Computed values

Be4In5Ir3S16 (P21/c) by r²SCANh => cell volume per atom 18.8 Å3/atom
CsCrTe2 (R-3m) by DFT-PBE => magnetization M 0.00 μB per atom
Ba2Sb (I4/mmm) by DFT-HSE06 => calculated bandgap 0.00 eV
K9Pb (R-3) by DFT-r2SCAN => theoretical density 1.35 g/cm³, energy relative to competing phases 35 meV/atom, crystal binding energy relative to isolated atoms 1.09 eV/atom, Fermi-level density of states 0.43 per eV per atom
Rb2LiMoCl6 (P-6m2), double counting: following, kelvin: 600 by PBEsol+DMFT at 600 K, paramagnetic => paramagnetic bandgap Eg calculated with DMFT 1.0 eV, max. long-lived local moment mz (DMFT, PM phase) 2.7 μ_B, largest instantaneous local magnetic moment along one axis from DMFT 2.94 μ_B
AgAlO2 (silver aluminum oxide) (P63/mmc) by r²SCAN+rVV10, under hydrostatic pressure => hydrostatic bulk modulus 177 GPa
IrTeCl (P213) by r²SCAN+D4 => theoretical density 9.44 g/cm³, energy relative to competing phases 403 meV/atom
CoFe4GeO8 (Imm2) by r²SCAN+U => theoretical density 5.33 g/cm³, energy relative to competing phases 63 meV/atom
WMnB (Pnma), transition: Curie by PBE force theorem, mean field => TC (MFA, magnetic force theorem) 672 K
PtHf2MoO6 (Cmmm) by DFT-r2SCAN => cell volume per atom 12.6 Å3/atom
Ca2IrAu (P4/mmm) by DFT-r2SCAN => cell volume per atom 21.4 Å3/atom
H3PO (R3m) by r²SCAN+D4 => theoretical density 1.46 g/cm³, energy relative to competing phases 130 meV/atom
Ca2Pd6Zn11 (R-3m) by DFT-r2SCAN => magnetization M 0.00 μB per atom
ordered Mg0.25Zn0.75Se (Pmn21) by DFT-r2SCAN => formation energy from the elements -0.99 eV/atom
Ca(BH4)2 (P42/m) by DFT-r2SCAN => theoretical density 1.18 g/cm³, energy relative to competing phases 9 meV/atom, crystal binding energy relative to isolated atoms 3.41 eV/atom; vs experiment: Ca(BH4)2 (phase not stated): density 1.069 g/cm³
K3Sc2Sb3 (C2/m) by DFT-r2SCAN => magnetization M 0.00 μB per atom
Ca3Hg (Pnma) by DFT-PBE => magnetization M 0.00 μB per atom
LuAgF4 (I4/mcm) by DFT-r2SCAN => energy relative to competing phases 35 meV/atom
Gd2Ti5Te12 (P-3) by r²SCAN+rVV10 => maximum local magnetic moment 7.03 μ_B, magnetisation μ0M 0.00 T, absolute DOS spin polarization at EF 0.0 %, energetic preference for ferromagnetism over the lowest-lying alternative ordering -11 meV per magnetic atom
Gd2S3 (gadolinium(III) sulfide) (I-42d) by r²SCAN+rVV10 => maximum local magnetic moment 6.97 μ_B, magnetisation μ0M 0.00 T, energetic preference for ferromagnetism over the lowest-lying alternative ordering -4 meV per magnetic atom
LaPtZn2 (Pnma), treated as non-magnetic by DFT-r2SCAN => formation energy from the elements -0.73 eV/atom
SrLaCrO4 (I4mm) by r²SCAN+U => maximum local magnetic moment 2.33 μ_B, magnetisation μ0M 0.00 T, energetic preference for ferromagnetism over the lowest-lying alternative ordering -86 meV per magnetic atom; vs experiment: SrLaCrO4 (tetragonal K2NiF4-type layered perovskite, I4/mmm): ordered moment 2.25 μB (single crystal, for Cr, 4 K, single-crystal neutron diffraction)
Ti6Sn2N (P-3m1) by DFT-PBEsol => cell volume per atom 15.7 Å3/atom
MgMn2Ni4Sb (P4/mmm) by a learned potential, on a structure that the potential relaxed and DFT didn't => volume after relaxation with a machine-learning interatomic potential instead of DFT 13.34 Å3/atom, MLIP formation energy (MLIP-relaxed structure, no DFT relaxation) -0.219 eV/atom, MLIP energy above competing phases (MLIP-relaxed structure, no DFT relaxation) 63 meV/atom
CsCo(SO4)2 (P-1) by r²SCAN+U => formation energy from the elements -1.65 eV/atom
K2FeVS4 (P4222) by DFT-HSE06 => calculated minimum direct energy gap 2.15 eV, theoretical density 2.56 g/cm³
C14 HfFe2 (P63/mmc), double counting: fixed, kelvin: 600 by PBEsol+DMFT at 600 K with a fixed double counting => magnetic-ion contribution to the states at the poorer edge of the DMFT gap (0 if there is no gap or a wide band sets it) 0.0 %
Ca2ZrCu4 (R-3m) by DFT-r2SCAN => cell volume per atom 22.1 Å3/atom
Cs2Hg6Te7 (P42nm) by r²SCAN+rVV10 => cell volume per atom 37.8 Å3/atom
CrV2O7 (C2) by r²SCAN+U => formation energy from the elements -2.17 eV/atom
Ca2LaNbO6 (P21) by DFT-HSE06 => calculated minimum direct energy gap 5.40 eV
B8 barium monoxide by DFT-r2SCAN => bulk modulus B 75 GPa; vs experiment: BaO (Fm-3m): bulk modulus 72 GPa (powder)